DFT results

## CoNi₂Al₃ (space group P3̄m1), tin substitutional on aluminum (next to 2 Co and 6 Ni), 1 out of 18
GGA-PBE results
density of states within about 0.4 eV of the Fermi level: 0.581 states/eV per atom

## BaO₂ (space group Pnma), neutral oxygen vacancy (site 1 of 2), O-rich case, periodic cell with 24 atoms
MACE-MPA-0 (machine-learned potential) results
defect formation energy: 0.99 eV

## Ga₂AlSb₃ (space group Pm), neutral aluminum vacancy (site 2 of 2), 24-atom host supercell, chemical potentials taken from the elemental phases
PET-MAD-S 1.6 (machine-learned potential) results
defect formation energy: 2.54 eV

## GaAlNAs (space group P3m1)
GGA-PBEsol results
volume: 16.5 Å³ per atom

## 6H-SiC (space group P63mc), P substituting for Si (site 1 of 3), 1 in 24
PW91 results
remark: doubtful: it includes the strain energy of another functional's geometry
substitution energy: 1.89 eV

## Pb₃ZrTi₂O₉ (space group Pmm2), chlorine substitutional on oxygen (site 3 of 6), 1 out of 18
GGA-PBE results
remark: doubtful: the moment doesn't fit the electron count, so bands are partly filled on this k-mesh
net spin moment of the cell: 0.611 μB
largest spin moment on one atom: 0.129 μB

## monoclinic HfO₂(001) slab (space group P2₁/c), 5.2 Å thick film
GGA-PBE results
surface energy: 1.16 J/m²

## chalcopyrite CuInS₂ (space group I4̄2d)
SevenNet-l3i5+D3(BJ) (machine-learned potential) results
energy of formation: -0.55 eV per atom
experiment: formation enthalpy -221.7 kJ/mol

## SrPb₂MgNb₂O₉ (space group P3̄m1)
r²SCAN+rVV10 results
energy of formation: -2.66 eV per atom

## HfSeTe, sheet
GGA-PBEsol results
work function: 4.84 eV

## α-quartz SiO₂, boron substitutional on silicon, 1 out of 9
LDA results
remark: doubtful: it includes the strain energy of another functional's geometry
substitution energy: 4.07 eV

## orthorhombic PdSi
GGA-PBE results
remark: doubtful: it includes the strain energy of another functional's geometry
energy of formation: -0.49 eV per atom
experiment: formation enthalpy -57.8 kJ/mol

## Mg4GeSiO8 (space group P3m1)
PBE0@PBE results
calculated widest gap near the Fermi level: 6.586 eV
calculated gap between filled and empty levels: 6.586 eV

## Mg₂ZnCl₆ (space group C2/m)
PBE+D3(BJ) results
lattice constant a: 6.221 Å
lattice constant b: 10.78 Å
lattice constant c: 6.203 Å
density: 2.768 g/cm³
mean distance to the nearest neighbour: 2.480 Å
β of the conventional cell: 109.5 °

## L12 PtNi₃
GGA-PBE results
remark: doubtful
mean Fermi velocity: 2.274 10⁵ m/s

## LiNiOS(112̄0) slab (space group R3m), 9.1 Å thick film
GGA-PBEsol results
work function: 4.55 eV